First-principles data

Measurements on YNbO4 (C2/c) find a volume of 12.36 Å³/atom (diffraction). With DFT (r2SCAN), we obtain for YNbO4 (space group I4_1/amd) a V/N of 14.6 Å^3/atom. Calculations on K3NaH4 (space group Pm-3m) with r²SCAN+D3(BJ) yield a V/N of 19.9 Å^3/atom. With DFT-PBEsol, we obtain for Mg2Cd2PdPtCu6 (space group R3m) a V/N of 14.7 Å^3/atom. Calculations on BaAu2GeS2Se2 (space group P21212) with hybrid DFT (HSE06) yield a V/N of 27.3 Å^3/atom. Calculations on Co3RhCu4Al8 (space group Imm2) with PET-OMat-S (machine-learned potential) yield a V/N of 12.8 Å^3/atom. Calculations on YRh2B2C (space group Fmmm) with DFT-PBEsol yield a V/N of 12.0 Å^3/atom. Calculations on Ta2Ti3NbMo10 (space group Amm2) with MACE-MPA-0 (machine-learned potential) yield a V/N of 16.2 Å^3/atom. With DFT-PBEsol, we obtain for Co4Pt4Ni5Rh (space group Pm) a V/N of 12.3 Å^3/atom.